Computed values

| formula | symmetry | system | lab value | theory | remark | result |
|---|---|---|---|---|---|---|
| Al$_{4}$CO$_{4}$ | No. 82 | - | Al4CO4 (Cmc21): formation enthalpy -2303 kJ/mol (powder, 298.15 K, vapour pressure measurements) | HSE06 | - | formation energy from the elements -2.32 eV per atom |
| ZrSe$_{2}$ | No. 166 | at 3 GPa | ZrSe2 (1T, P-3m1) at ambient pressure: band gap 1.2 eV | GFN1-xTB (tight binding) | doubtful: it relaxed to a cell whose proportions differ from the given one's by over 8% | calculated VBM–CBM gap 0.00 eV |
| Zr$_{3}$PtSe$_{8}$ | No. 164 | at 6 GPa | - | rVV10 | - | average DOS within approximately ±0.4 eV of the Fermi level 0.220 states/eV per atom |
| ZnCN2 | R-3m | - | - | PBEsol+D3(BJ) | doubtful | directionally averaged hole effective mass (harmonic mean) 0.826 m_0 |
| ScIn$_{2}$AlN$_{4}$ | No. 65 | at 1.5 GPa | - | PBEsol | - | atomic volume 11.2 Å³/atom |
| Zn3WN4 | I-42m | - | - | HISS | - | elastic modulus C$_{33}$ 234.9 GPa; elastic modulus C$_{44}$ 100.2 GPa; Poisson's ratio (Voigt–Reuss–Hill average) 0.304; isotropic aggregate V$_{P}$ 6.030 km s⁻¹; S-wave velocity of the polycrystalline material 3.198 km s⁻¹; elastic-constant Debye temperature T$_{D}$ 464.0 K |
| TeS2 | C2 | at 3 GPa | - | r²SCAN+rVV10 | - | atomic volume 23.6 Å³/atom |
| Ba$_{2}$SiGe | No. 38 | - | - | r²SCAN | doubtful | average Fermi velocity 2.865 10⁵ m/s |